Simulation summary

Ba3SrGa4Al2O12Te (Cm) (temperature: 300) was studied in Boltzmann equation in the hybrid HSE06, where its average lattice thermal conductivity at room temperature from the Boltzmann transport equation (HSE06) equals 1.18 W/mK, its phonon thermal conductivity κ_ph in the direction where it is lowest, from the Boltzmann equation with HSE06 at room temperature equals 1.10 W/mK, its ratio of maximum to minimum directional lattice thermal conductivity at room temperature from the Boltzmann transport equation with HSE06 equals 1.16, its HSE06 average phonon linewidth-to-frequency ratio at room temperature equals 4.4 % and its relative coherence contribution to the lattice thermal conductivity at room temperature (BTE, HSE06) equals 29.39 %.
Within DFT-r2SCAN, triclinic WO3 (P-1) is found to have a ρ_calc of 7.19 g/cm3, an energy relative to the most stable decomposition products of -49 meV atom⁻¹ and a cohesive energy of the solid of 6.44 eV/atom. Experimentally, it has a density of 7.16 g/cm³ (triclinic) and a cohesive energy of 6.3084 eV per atom (triclinic, 0 K).
Ba3Al2TiO4(BO3)2F2 (Amm2) was studied in DFT-r2SCAN, where its shear modulus of elasticity equals 57 GPa and its Young's modulus E equals 150 GPa.
Sc2NbN3 (I4/mmm) was studied in DFT-r2SCAN, where its shear modulus of elasticity equals 179 GPa and its Young's modulus E equals 434 GPa.
Within Meep, on r2SCAN+D4, NbZnSi (Cmcm) is found to have a polarization extinction ratio (PER) of the wire grid at 365 nm of 40.0 dB and a WGP transmission T (λ = 365 nm) of 63 %.
Within DFT-r2SCAN, BiNbO4 (C2/c) is found to have a V/N of 13.2 Å³ per atom. Experimentally, BiNbO4 (P-1) has a volume of 13.55 Å³/atom (diffraction).
Cu3Au3Ta2Te8 (R3m) was studied in DFT-r2SCAN, where its K_0 equals 31 GPa.
Within DFT-r2SCAN, NbV2 (P6_3/mmc) is found to have a V/N of 15.1 Å³ per atom.